First-principles data

| compound | symmetry | system | theory | remark | result | experiment |
|---|---|---|---|---|---|---|
| Ba₂Sr₂Bi₂O | I4/mmm, #139 | - | HSE12+SOC | - | computed bandgap energy 0.85 eV | - |
| CaPdF₆ | Fm-3m, #225 | +3% biaxial strain in the (111) plane | r²SCAN+D3(BJ) | - | lowest zone-center optical phonon frequency (negative if imaginary) -49.89 1/cm; mean electronic dielectric constant ε∞ 2.252; isotropically averaged refractive index n(λ → ∞) 1.501; linear birefringence (e-ray index minus o-ray index) -0.014 | - |
| YScIn₂N₄ | P2/m, #10 | - | PBEsol | doubtful | hole conductivity effective mass (directional harmonic mean) 0.412 m0 | - |
| Zr₅MoN₆ | P-6m2, #187 | - | SevenNet-l3i5 (machine-learned potential) | - | E_f -1.42 eV/atom | - |
| LiYSSe | R3m, #160 | - | RPA@r²SCAN | doubtful: it includes the strain energy of another functional's geometry | E_f -2.08 eV/atom | - |
| TiMoN | Pmn2₁, #31 | - | PBEsol | - | atomic volume 11.8 Å3/atom | - |
| CdTi₂Mo | P4/mmm, #123 | on the lattice of MgTi2Mo | HSE06 | - | electronic density of states near the Fermi level (within about 0.2 eV) 0.651 states/eV per atom; Fermi-surface average of vF 3.341 10⁵ m/s | - |
| Li₂BaMg₂Ga₂ | R-3m, #166 | on the lattice of Li2BaMg2Si2 | PBEsol | - | electronic density of states near the Fermi level (within about 0.2 eV) 0.685 states/eV per atom | - |
| SnSb₂Te₄ | R-3m, #166 | -2.4% biaxial strain in the (0001) plane | rVV10 | without LO-TO splitting | top zone-centre optical mode 161 1/cm | unstrained SnSb2Te4 (rhombohedral septuple-layer, R-3m): highest zone-centre phonon = 162.4 cm⁻¹ (single crystal, 300 K, Raman) |
| Zn₂Ga₃AlO₈ | R-3m, #166 | +3% biaxial strain in the (0001) plane, other dimensions held | PBEsol | - | static dielectric constant ε0 12.6 | - |
| ZrSn3S6Se2 | R-3m | - | PBEsol | - | atomic volume 24.0 Å3/atom | - |
| KLi2F3 | Immm | - | PBEsol | - | E_f -2.88 eV/atom | - |
| Li₄Ge₄AsP₃ | R3m, #160 | - | PET-OMat-S (machine-learned potential) | doubtful: the cell and its end members may not have kept one structure | formation energy referenced to the R3m phases of LiGeP and LiGeAs 2.607 meV/atom | - |
| CaGeN | P4/nmm, #129 | +3% uniaxial strain along [001] | SCAN | - | electronic density of states near the Fermi level (within about 0.2 eV) 0.166 states/eV per atom | - |
| LiHf₂N₃ | P-3m1, #164 | - | PBEsol | - | stiffness matrix element C13 40.43 GPa; stiffness matrix element C33 199.2 GPa; stiffness matrix element C44 50.53 GPa; Poisson's ratio (Hill) 0.242; polycrystalline longitudinal sound velocity 5.226 km s⁻¹; transverse acoustic velocity vT in polycrystalline form 3.049 km s⁻¹ | - |
| Na₂LaBiTe₄ | P2/m, #10 | - | r2SCAN | - | mean electronic dielectric constant ε∞ 8.549; isotropically averaged refractive index n(λ → ∞) 2.924 | - |
| C11b Cr2Al | I4/mmm | - | r2SCAN | - | lattice parameter along the a axis 2.929 Å; c-axis length 8.638 Å; volumetric mass density 5.869 g cm⁻³; mean nearest-neighbour (NN) spacing 2.443 Å; minimum distance from Cr to its nearest neighbors 2.356 Å; longest Cr–neighbour distance in the first coordination sphere 2.356 Å | a = 3, c = 8.65 Å (tetragonal MoSi2 type, 298 K, powder neutron diffraction), density = 5.633 g/cm³ (X-ray) |
| CaNi₄O₈ | R-3m, #166 | - | PBEsol | - | lowest zone-center optical phonon frequency (negative if imaginary) 137.9 1/cm | - |
| MgGe₂HgTe₄ | P2/m, #10 | - | PBEsol | without LO-TO splitting | top zone-centre optical mode 204 1/cm | - |
| InAsO2 | R-3m | - | r²SCAN-L | - | electronic density of states near the Fermi level (within about 0.2 eV) 0.152 states/eV per atom; Fermi-surface average of vF 10.31 10⁵ m/s | - |
| W2RuAg | Cmmm | - | PBEsol | - | bulk elastic modulus 282 GPa | - |
| Ni2InAuSn2 | P-4m2 | - | HSE06 | - | bulk elastic modulus 106 GPa | - |
| Cd₅SSe₂Te₂ | R3m, #160 | on the lattice of Hg5SSe2Te2 | r2SCAN | - | computed bandgap energy 0.49 eV | - |
| Y₆Sb₃Te₂Se | C2/m, #12 | - | MACE-MPA-0 (machine-learned potential) | - | atomic volume 28.8 Å3/atom | - |